Computed values

trigonal Ti2TaNbC2 (space group P3m1), point defect Hf_Ta (site 1 of 2), Hf doping level: 25% by r2SCAN -> electronic density of states near the Fermi level (within about 0.4 eV) 0.703 states/eV per atom
tetragonal Ti3Ta2NbRu6 (space group I4/mmm), point defect Va_Ru^{0} (next to 2 Nb, 2 Ta and 4 Ti), 24-atom supercell by PBEsol -> electronic density of states near the Fermi level (within about 0.4 eV) 0.753 states/eV per atom
monoclinic LaY5N6 (space group C2/m) by HSE06 -> computed widest band gap in the vicinity of the Fermi level 1.042 eV, computed electronic gap between occupied and empty levels 1.042 eV
cubic SrCaGe (space group F-43m) by HSEsol -> computed energy gap 0.89 eV
tetragonal Pt4Cu (space group I4/m) by r2SCAN -> cell length a 6.133 angstrom, c lattice constant 3.889 angstrom, density 19.16 g/cm³, mean NN distance 2.701 angstrom, smallest interatomic separation 2.698 angstrom
trigonal Mn3Si2Te6 (space group P-31c), point defect Va_Mn^{0} (site 2 of 2), 44-atom supercell by r2SCAN (remark: not the ground state) -> computed electronic gap between occupied and empty levels 0.000 eV
Ga4Ge2SeS (space group I-4) by PBEsol -> formation energy per atom -0.29 eV per atom
trigonal CaScCu2Ge2 (space group P-3m1), (11-20) surface, film thickness 4.2 Å by r2SCAN -> surface energy per unit area 1.33 J/m2
triclinic Ta2Sn3Se10 (space group P-1) by r2SCAN -> electronic density of states near the Fermi level (within about 0.4 eV) 0.229 states/eV per atom
Au3GeSb (space group P-1) by PBEsol (remark: without LO-TO splitting) -> highest-frequency Γ mode without LO–TO splitting 190 cm^-1
Ba2LaRuO6 (space group R-3) by HSE06 (remark: not the ground state) -> computed widest band gap in the vicinity of the Fermi level 2.261 eV, computed electronic gap between occupied and empty levels 2.261 eV, highest spin moment of any atom 1.904 μB; vs experimental value: Ba2LaRuO6 (P-1): ordered moment = 1.96 μB (powder, for Ru, neutron diffraction)
monoclinic Mg7Zn2Al2 (space group C2/m) by MACE-MPA-0 (machine-learned potential) -> K0 45 GPa